GGA-PBE predicts that a neutral Ta vacancy (site 1 of 2) in Ta3TiC4 (Pmmm) (32-atom cell) has a mean outward shift of the defect site's first shell of neighbours of 0.046 Å and a largest shift of a host atom of 0.057 Å.
GGA-PBE predicts that a neutral vacant Ta site in tantalum monocarbide (P63/mmc) (32-atom cell) has a density of states within about 0.4 eV of the Fermi level of 0.347 states/eV per atom.
GGA-PBE gives a (100)-oriented film of vanadium dioxide (about 9 Å thick) a density of states within about 0.2 eV of the Fermi level of 0.405 states/eV per atom, a spin polarisation near the Fermi level of 98.59 % and a largest spin moment on one atom of 1.347 μB.
GGA-PBE gives Al-site Zn in CaAl2Si2 (P-3m1) (1 in 12) a density of states within about 0.4 eV of the Fermi level of 0.161 states/eV per atom.
r²SCAN predicts that Ca-site In in SrCa2F6 (I4/mmm) (25% In) (remark: doubtful) has a largest spin moment on one atom of 0.283 μB.
GGA-PBEsol predicts that zincblende boron phosphide(110) (8.0 Å film) has a mean distance to the nearest neighbour of 1.920 Å, a distance between the film's outermost nuclei of 6.688 Å and a shortest distance between two atoms of 1.892 Å.
AM05+SOC gives Ti3TaNbRu5 (Pm) (remark: doubtful: it includes the strain energy of another functional's geometry) a formation energy of -0.5 eV/atom.
GGA-PBE predicts that Ca-site Hf in CaBe2Ge2 (P4/nmm) (1 in 8) has a lattice constant a of 4.034 Å, a lattice constant c of 9.783 Å, a mean distance from the doped site to its 16 nearest neighbours of 3.075 Å and a change in volume per atom of -1.476 %.
DFT-LDA gives a free-standing 2D crystal of BiSb3Te6 (Cm) (1 layer) a cleavage energy of 0.5 J/m2.
GGA-PBE predicts that a free-standing 2D crystal of HfSn3S8 has a theoretical band gap of 1.0 eV.
GGA-PBEsol gives ZnSiSb2 (R3m) a lowest optical phonon at the zone centre (negative if imaginary) of 42.50 cm⁻¹.
r²SCAN predicts that a neutral vacant Zr site in Zr2TaC3 (P-3m1) (24-atom cell) has a mean outward shift of the defect site's first shell of neighbours of 0.080 Å and a largest shift of a host atom of 0.088 Å.
WC predicts that a neutral vacant N site (next to 6 W) in TaW2N3 (P-6m2) (24-atom cell) has a density of states within about 0.4 eV of the Fermi level of 0.294 states/eV per atom.
HSE gives Nb2Cr2CN (P21/m) a theoretical band gap of 0.0 eV.
GGA-PBEsol gives face-centered cubic titanium(110) (18.6 Å film) a density of states within about 0.2 eV of the Fermi level of 1.635 states/eV per atom.
GGA-PBEsol gives InAlAsSb(11-20) (R3m) (8.6 Å film) an electron affinity of 4.1 eV.
MACE-MPA-0+D3(BJ) (machine-learned potential) predicts that the (110) surface of AlN (F-43m) (10.9 Å film) has a surface energy of 2.6 J/m2.
PBE+SOC predicts that ruthenium metal (Fm-3m) has a theoretical band gap of 0.0 eV. Experiment gives Ru (hexagonal, P63/mmc) a band gap of 0 eV (a metal, no gap).
rSCAN gives Se substituting for P (site 2 of 3) in In2PAs (P3m1) (1 in 9) a theoretical widest gap near the Fermi level of 0.397 eV and a theoretical gap between filled and empty levels of 0.000 eV.
PET-OMat-S (machine-learned potential) gives neutral antisite Te on the Se sublattice (site 2 of 2) in Zn3SeTe2 (P3m1) (36-atom cell, from the pure elements) a formation energy of 0.4 eV.
PET-OMAD-S (machine-learned potential) gives PtCoO2 (R-3m) a volume of 10 Å³/atom.
PET-MAD-S 1.6+D3(BJ) (machine-learned potential) gives ordered SnS0.5Se1.5 (C2/m) a lowest optical phonon at the zone centre (negative if imaginary) of 37.64 cm⁻¹.
GGA-PBE gives anatase-type stannic oxide (I41/amd) a shear modulus (Hill average) of 48.99 GPa, a Young's modulus (Hill average) of 131.6 GPa, an elastic constant C11 of 263.1 GPa, an elastic constant C12 of 63.50 GPa, an elastic constant C13 of 104.2 GPa and an elastic constant C33 of 188.7 GPa. Experimentally, SnO2 (P42/mnm) has a shear modulus of 101 GPa (single crystal, Voigt-Reuss-Hill average of ultrasonic elastic constants) and a Young's modulus of 230 GPa (typical, dense ceramic).
r²SCAN predicts that N substituting for C (next to 6 Nb) in Nb3VC2 (P3m1) (25% N) has a theoretical gap between filled and empty levels of 0.000 eV.
GGA-PBEsol predicts that A15 Mo3Os (Pm-3n) has a density of states within about 0.4 eV of the Fermi level of 0.957 states/eV per atom.
PET-OMAD-S (machine-learned potential) gives ordered Mg0.75Zn0.25S(11-20) (R-3m) (9.1 Å film) a surface energy of 0.9 J/m2.
GGA-PBE gives hcp palladium (P63/mmc) a lattice constant a of 2.768 Å, a lattice constant c of 4.633 Å, a density of 11.49 g/cm³, a mean distance to the nearest neighbour of 2.768 Å and a shortest distance between two atoms of 2.768 Å. In the lab, Pd (Fm-3m) shows a density of 12 g/cm³ (at STP).
GGA-PBEsol predicts that AlB3N3P(010) (Cm) (7.0 Å film) has a theoretical band gap of 0.9 eV.
PET-MAD-S 1.6 (machine-learned potential) predicts that InGa2Al3PN5 (Cm) has a shear modulus (Hill average) of 86.23 GPa, a Young's modulus (Hill average) of 218.6 GPa, a highest zone-centre vibration of the computed cell of 772.2 cm⁻¹, an energy of mixing from InGa2Al3P6 and InGa2Al3N6 in the P1 structure of 204.7 meV/atom, a Poisson's ratio (Hill average) of 0.267 and a Vickers hardness (empirical estimate) of 13.02 GPa.
LAK gives a free-standing 2D crystal of HfZrSe2S2 an electron affinity of 5.2 eV.
MACE-MPA-0 (machine-learned potential) gives Al2InGa3As6 (Cm) an energy of mixing from InGaAs2 and AlGaAs2 in the Cm structure of 5.780 meV/atom.
r²SCAN gives Ti3Cu2Al(010) (Pmmn) (4.2 Å film) (remark: doubtful: it includes the strain energy of another functional's geometry) a surface energy of 2.2 J/m2.